Computed values

Formula  Symmetry  experiment  Theory  Volume [Å³/atom]
tetragonal NaNbO3  P4/mbm  NaNbO3 (Pbcm): volume 11.89 Å³/atom (diffraction)  GGA-PBE  12
rhombohedral ZnSiN2  R-3m  -  LDA  8
tetragonal Sc2AsPO8  I-4m2  -  GGA-PBE  11
rhombohedral CuZn intermetallic  R-3m  CuZn (Pm-3m): volume 12.77 Å³/atom (diffraction)  PET-MAD-S 1.6 (machine-learned potential)  12